Simulation summary

Q: What does r2SCAN+rVV10 give for Sb2Te3 in Pnma (non-spin-polarized)?
A: The volume is 33.7 Å³/atom.
When Sb2Te3 (R-3m) is measured, the volume is 31.24 Å³/atom (diffraction).

Task: estimate the DFT (r2SCAN) result for Al2IrO5 in C2/m.
Answer: volume 11.2 Å³/atom

Task: estimate the DFT (r2SCAN) result for Ga2Si in P-1.
Answer: net magnetic moment 0.00 μB/atom

Q: What does DFT (r2SCAN) give for IrY2O5 in C2/m?
A: The density is 7.02 g/cm³, the energy above competing phases is 55 meV/atom, the cohesive energy is 6.43 eV/atom and the states at Fermi level is 0.07 per eV per atom.

Task: estimate the PBEsol+U+V result for V2O3 in C2/c (element: V).
Answer: mean U by linear response 6.06 eV, mean V to the ligands by linear response 1.10 eV and d share of the valence-band top by PBEsol+U+V 51 %

Q: What does DFT (r2SCAN) give for ScSe2 in C2/m?
A: The shear modulus is 28 GPa and the Young's modulus is 70 GPa.

Q: What does DFT (r2SCAN) give for Er2Al3N5 in R-3m (remark: 4f levels left out)?
A: The computed band gap is 1.24 eV.

Task: estimate the DFT (r2SCAN) result for WTi3N6 in R-3.
Answer: formation energy -1.20 eV/atom